wurtzstannite Cu2GeHgS4; CAM-B3LYP; calculated E_g (direct): 4.031 eV; vs experimental value: band gap 1.6 eV (high-temperature orthorhombic)
Li5HCl4 (I4/mmm), +2% uniaxial strain along [110], other dimensions held; mTASK; calculated E_g (direct): 8.789 eV
triclinic CsSe3 (P-1), +2.4% uniaxial strain parallel to [001]; PBE0; calculated E_g (direct): 2.527 eV
tetragonal carbon disulfide (P42/mnm); HISS; calculated E_g (direct): 4.432 eV
monoclinic AgCNO (P21/m); rev-vdW-DF2; calculated E_g (direct): 3.231 eV
orthorhombic O3PbZn2 (Immm), pressurized to 2.5 GPa; r2SCAN+D3(BJ); calculated E_g (direct): 2.278 eV
rhombohedral tin disulfide (R-3m), constrained to the SnSe2 lattice; rev-vdW-DF2; calculated E_g (direct): 1.036 eV; vs experimental value: unstrained SnS2 (CdI2 type, P-3m1): smallest direct gap 2.88 eV (single crystal, forbidden direct transitions, optical absorption)
hexagonal ordered In0.25Al0.75S (P63mc); N12-SX; calculated E_g (direct): 3.203 eV
rhombohedral CsO3RbSn2 (R-3m); r2SCANh; calculated E_g (direct): 1.915 eV
BaPb2Te3 (P-3m1), -1% biaxial strain in the (0001) plane; DD-r2SCANH; calculated E_g (direct): 1.879 eV; median photon energy hν for optical transitions: 3.466 eV
tetragonal AlBNa2O4 (I-4); TPSS; calculated E_g (direct): 5.113 eV
orthorhombic Bi3NbO7 (C2221); evGW0@r2SCAN; calculated E_g (direct): 3.121 eV
monoclinic C2H6Hg (P21/c), pressurized to 0.5 GPa; r2SCAN+rVV10; calculated E_g (direct): 4.386 eV
cubic potassium niobate (Pm-3m), +3% uniaxial strain parallel to [001]; DD-PBE0; calculated E_g (direct): 3.306 eV; median photon energy hν for optical transitions: 6.291 eV
Al8P7As (Fmm2); SCAN0; calculated E_g (direct): 3.103 eV
tetragonal AuGaSe4Sn (I-4); GW (G0W0 from HSE06); calculated E_g (direct): 1.579 eV
tetragonal ordered Zr0.5Ti0.5O2 (I41md), pressurized to 6 GPa; revTPSS; calculated E_g (direct): 2.623 eV; vs experimental value: Zr0.5Ti0.5O2 (alloy, Pbcn) at ambient pressure: band gap 3.65 eV (diffuse reflectance at room temperature)
orthorhombic copper(I) dicyanamide (Pnma), pressurized to 12 GPa; PBEsol; calculated E_g (direct): 1.925 eV
orthorhombic Al6AsSb5 (Pmm2); M08-SO; calculated E_g (direct): 3.236 eV
Ag5FCl4 (I4/mmm), +2.4% biaxial strain in the (001) plane; PBE0; calculated E_g (direct): 3.467 eV
monoclinic C10H8N2S2 (P21/c), pressurized to 1.5 GPa; HSE06+D3; calculated E_g (direct): 3.842 eV
C4H9PO4S (Pc), +3% uniaxial strain along [001]; HSE06+D3(BJ); calculated E_g (direct): 5.443 eV; direction-averaged hole mass m_h (harmonic mean): 1.825 m_e
trigonal Bi2O6Sr (P-31m), pressurized to 2.5 GPa; HSE06; calculated E_g (direct): 3.092 eV; direction-averaged hole mass m_h (harmonic mean): 4.253 m_e
monoclinic CsH5KP (Cm); HSE06; calculated E_g (direct): 3.502 eV; direction-averaged hole mass m_h (harmonic mean): 1.905 m_e
CdGa4Sb4S (R3m), +0.8% uniaxial strain along [11-20]; SCAN (remark: doubtful: the gap is so narrow that the bands may be crossed or inverted); calculated E_g (direct): 0.027 eV
rhombohedral Ge3S4Zn (R-3m); HSE06; calculated E_g (direct): 0.625 eV; direction-averaged hole mass m_h (harmonic mean): 0.168 m_e
Ca3CdNb2O9 (P-3m1), on the lattice of Ca3FeNb2O9; HSE06; calculated E_g (direct): 4.337 eV
calcite-type GaBO3 (R-3c); HSE06; calculated E_g (direct): 6.242 eV; median photon energy hν for optical transitions: 13.89 eV
HfGe7N8O4 (Imm2); DD-PBE0; calculated E_g (direct): 1.648 eV
cubic Ba4Bi3LiO12 (Im-3m), constrained to the LiBa4Ta3O12 lattice; AM05; calculated E_g (direct): 1.100 eV
tetragonal ordered In0.25Ga0.75P (P-4m2), constrained to the InAl3P4 lattice; HSE06; calculated E_g (direct): 2.200 eV
monoclinic CdInLaSe2Te (Pm); DD-r2SCANH; calculated E_g (direct): 2.194 eV